Calculated properties

1. antiperovskite Sr3SnO (Pm-3m): WC volume 26.4 Å³/atom
2. Ga2AlBN4 (P3m1), at 2 gigapascals: HSE06@PBE theoretical smallest direct gap 4.479 eV
3. Ba3Ti2SnO9 (Cmmm), at 2.5 gigapascals: r²SCAN volume 13.0 Å³/atom
4. LuAg2In (Fm-3m): revTPSS density of states within about 0.2 eV of the Fermi level 0.326 states/eV per atom, mean Fermi velocity 7.718 10⁵ m/s
5. NaAlTe2 (I4/mcm), -1.5% (001) biaxial strain, out-of-plane dimension fixed: HSE06@PBE theoretical band gap 1.85 eV
6. CoCu (Pm-3m): DFT-LDA net moment 0.70 μB/atom
7. NbWIr6 (P-6m2): optB86b-vdW theoretical band gap 0.00 eV
8. C (Fd-3m), -1.5% uniaxial strain along [110], other dimensions held: r2SCAN+D3(BJ) static permittivity 5.7; vs measured: unstrained C (Fd-3m): static permittivity 5.7 (roughly)